We ran r2SCAN on Cd2SeTe in C2 and found that its mean atomic volume is 32.0 Å^3/atom. We ran PBE on Zr8Mo4CN3 in P-3m1 and found that its DOS within ~0.4 eV of EF is 0.955 states/eV per atom. When Ir2Pt2GeSi3 in Pm (+2% biaxial strain parallel to (001)) is calculated with PET-OMat-S (machine-learned potential), the strain-induced change in total energy is 10.36 meV per atom and the average in-plane stress (tensile positive) is 5.305 GPa. When BaHfAg2Sb4 in P4mm is calculated with PET-OMAD-S (machine-learned potential), the bulk elastic modulus is 60 GPa. When face-centered cubic elemental ruthenium is calculated with PBE, the DOS within ~0.2 eV of EF is 1.115 states/eV per atom, the mean magnitude of the group velocity on the Fermi surface is 6.645 10⁵ m/s, the G_VRH is 182.4 GPa, the E_Hill is 456.9 GPa, the elastic modulus C11 is 468.5 GPa and the elastic modulus C12 is 226.9 GPa. Measurements on Ru (P63/mmc) find a shear modulus of 172.6 GPa and a Young's modulus of 422 GPa (annealed). When TiTaO4 in Cmmm (at the lattice parameters of TiVO4) is calculated with WC, the DOS within ~0.2 eV of EF is 0.520 states/eV per atom. When Pt2Co2GeSi3 in Pm is calculated with SevenNet-0 (machine-learned potential), the bulk elastic modulus is 162 GPa. We ran PET-OMat-S (machine-learned potential) on Mn3ZnF8 in P-42m (remark: without LO-TO splitting) and found that its highest Γ-point phonon frequency is 452 1/cm. When PbGePAs in R3m is calculated with LDA, the mean atomic volume is 28.2 Å^3/atom. When Pt3S2Se4 in C2/m (biaxially strained by -2.4% in the (001) plane, cell otherwise fixed) is calculated with PBE+D3(BJ) (remark: without LO-TO splitting), the highest Γ-point phonon frequency is 329 1/cm. When LiCo2BiO4 in P4/nmm is calculated with PBE+U, the magnetization M is 0.00 μB/atom. When niobium monoarsenide in I4_1md is calculated with PBEsol, the cell length a is 3.440 Å, the lattice parameter c is 11.60 Å, the mass per unit volume is 8.124 g cm⁻³, the average nearest-neighbor distance ⟨dNN⟩ is 2.603 Å, the shortest Nb nearest-neighbour distance is 2.603 Å and the longest Nb bond length in the first coordination shell is 2.609 Å. When it is measured, a = 3.449, c = 11.665 Å and the density is 7.93 g/cm³ (tetragonal). We ran PBE on Ti2HfCN2 in Imm2 (uniaxial [100] strain of +1%, laterally clamped) and found that its DOS within ~0.2 eV of EF is 0.365 states/eV per atom. We ran PBE on titanium(IV) oxide-II (+0.75% biaxial strain parallel to (100)) and found that its cell length a is 4.548 Å, its b lattice parameter is 5.617 Å, its lattice parameter c is 4.968 Å, its mass per unit volume is 4.180 g cm⁻³, its average nearest-neighbor distance ⟨dNN⟩ is 1.881 Å and its shortest O nearest-neighbour distance is 1.881 Å. Measurements on TiO2 (Pbcn) find a = 4.531, b = 5.501, c = 4.906 Å (powder, on the paper's own axes). Measurements on unstrained TiO2 (TiO2 II (α-PbO2 type), Pbcn) find a density of 4.329 g/cm³. We ran LDA on FeCoB2 in Pmn2_1 (+3% biaxial strain parallel to (001)) and found that its magnetization M is 0.28 μB/atom. We ran WC on rock-salt GeC in Fm-3m (remark: doubtful: it includes the strain energy of another functional's geometry) and found that its total-energy difference E − E_P3m1 is 800.7 meV per atom. We ran PBEsol on GeSi2O6 in C2 (-1% biaxial strain parallel to (001)) and found that its mean atomic volume is 12.9 Å^3/atom. When Mg2ZnO3 in P3m1 (-0.8% biaxial strain parallel to (0001)) is calculated with PBEsol+D3, the calculated Eg is 1.92 eV. When Pb2ZnN2 in I4/mmm (P = 10 GPa) is calculated with PET-OMAD-S (machine-learned potential), the mean atomic volume is 15.8 Å^3/atom. When wurtzite aluminium nitride (-0.75% uniaxial strain parallel to [11-20]) is calculated with rev-vdW-DF2, the mean atomic volume is 10.5 Å^3/atom. In experiments on unstrained AlN (P63mc), the volume is 10.43 Å³/atom (diffraction). When CoCu2 in Fm-3m is calculated with PBE, the bulk elastic modulus is 105 GPa. We ran PBEsol on cubic barium metatitanate in Pm-3m (+1% uniaxial strain parallel to [110]) (remark: doubtful) and found that its mh* (harmonic average over directions) is 1.131 m0. We ran PBE on LaFeO3 in R-3c (spins ferromagnetic) and found that its DOS within ~0.2 eV of EF is 0.476 states/eV per atom, its spin polarisation near the Fermi level is -61.35 % and its largest on-site spin moment is 2.938 μB. Measurements on LaFeO3 (Pnma) find an ordered moment of 4.65 μB (for Fe, 43 K, neutron powder diffraction). When Ga5Al3As2Sb6 in Pm (+2.4% uniaxial strain parallel to [010]) is calculated with PBE, the calculated Eg is 0.00 eV. When Ge3Si3N8 in C2 is calculated with HSE03, the calculated Eg is 4.24 eV. When Nb5N6 in P6_3/mcm (biaxially strained by -1.5% in the (10-10) plane, cell otherwise fixed) is calculated with PBE, the DOS within ~0.4 eV of EF is 0.285 states/eV per atom, the strain-induced change in total energy is 11.01 meV per atom and the average in-plane stress (tensile positive) is -10.54 GPa. When Pb2BiTaO6 in Amm2 (+1.12% shear strain between [001] and [100]) is calculated with PBEsol, the calculated Eg is 1.46 eV. We ran PBEsol on L10 NiZn in P4/mmm (-0.8% biaxial strain parallel to (001)) and found that its DOS within ~0.2 eV of EF is 0.320 states/eV per atom and its mean magnitude of the group velocity on the Fermi surface is 7.186 10⁵ m/s. When GaSi2 in P-3m1 (at the lattice parameters of GaAl2) is calculated with r2SCAN, the DOS within ~0.2 eV of EF is 0.397 states/eV per atom. When SiO2 in Fddd (+1% biaxial strain in the (001) plane, other dimensions held) is calculated with PBEsol, the ε(0) is 4.5. Experiment gives unstrained SiO2 (amorphous, fused quartz) a static permittivity of 3.78 (at 1 kHz). We ran PET-MAD-S 1.6 (machine-learned potential) on C54 TiSi2 in Fddd (remark: without LO-TO splitting) and found that its highest Γ-point phonon frequency is 426 1/cm. When FePtPdNi in Pmmm is calculated with PBEsol, the DOS within ~0.2 eV of EF is 0.825 states/eV per atom, the mean magnitude of the group velocity on the Fermi surface is 3.055 10⁵ m/s, the spin polarisation near the Fermi level is -57.04 % and the largest on-site spin moment is 3.278 μB.